Simulation summary

[r2SCAN+rVV10] tetragonal CuNbF₆ [P4₂/mcm, tetragonal]: cell volume per atom = 12.1 A^3/atom
[r2SCAN] rhombohedral YNi₃ [R-3m, rhombohedral]: G-modulus = 60 GPa, elastic modulus = 157 GPa
[r2SCAN] scheelite-type sodium perrhenate: crystal density = 5.49 g cm⁻³, energy above the convex hull of competing phases = -191 meV atom⁻¹, atomization energy per atom = 5.31 eV/atom [expt.: density 5.39 g/cm³ (298 K)]
[HSE06] orthorhombic yttrium orthoaluminate [Pnma, orthorhombic]: cell volume per atom = 10.1 A^3/atom [expt.: YAlO3 (P63/mmc): volume 12.34 Å³/atom (diffraction)]
[HSE06] Li3AlF6 [Pna21]: calculated smallest direct band-gap energy Eg,dir = 10.70 eV
[r2SCAN] tetragonal BeZnPb₂As₄ [I-4, tetragonal]: calculated VBM–CBM gap = 0.00 eV
[r2SCAN] triclinic Na₄FeAl₃O₈ [P1, triclinic]: formation energy from the elements = -2.54 eV/atom
[r2SCAN] CaAgF3 [R3c]: G-modulus = 17 GPa, elastic modulus = 46 GPa
[r2SCAN+rVV10] monoclinic sodium silicide [C2/c, monoclinic]: crystal density = 1.83 g cm⁻³, energy above the convex hull of competing phases = -62 meV atom⁻¹, atomization energy per atom = 3.04 eV/atom
[r2SCAN] Y3GeSe2 [Immm]: formation energy from the elements = -1.82 eV/atom
[r2SCAN+rVV10] tetragonal MgGa₂GeN₄ [I-42m, tetragonal]: cell volume per atom = 11.5 A^3/atom
[r2SCAN] Th2SiN2 [I4/mmm]: formation energy from the elements = -1.30 eV/atom
[r2SCAN] monoclinic Tm₃Zr [P2₁/m, monoclinic] (remark: 4f moments left out; the magnetic order is undecided): maximum local magnetic moment = 0.29 μB, magnetisation μ0M = 0.00 T, magnitude of the spin polarization at the Fermi level = 0.00 %, min(E_non-FM) − EFM = -4 meV per magnetic atom
[r2SCAN+rVV10] (01-18)-oriented rhombohedral YBiTe₃ surface [R3m, rhombohedral]: surface formation energy = 0.48 J m⁻²
[PBEsol+DMFT at 600 K] Fe2GeO5 [P-1]: relative contribution of one type of magnetic ion to the states at the poorer band edge (DMFT) = 41 %
[r2SCAN+U] Li3V5O10 [P-1]: formation energy from the elements = -2.45 eV/atom